crystal & system & method & V/N [Å3/atom] & experiment \\
\hline
C15 NbCr$_2$ & (001)-plane biaxial strain: +1% & HISS & 13.1 & unstrained NbCr2 (Fd-3m): volume 14.13 Å³/atom (diffraction) \\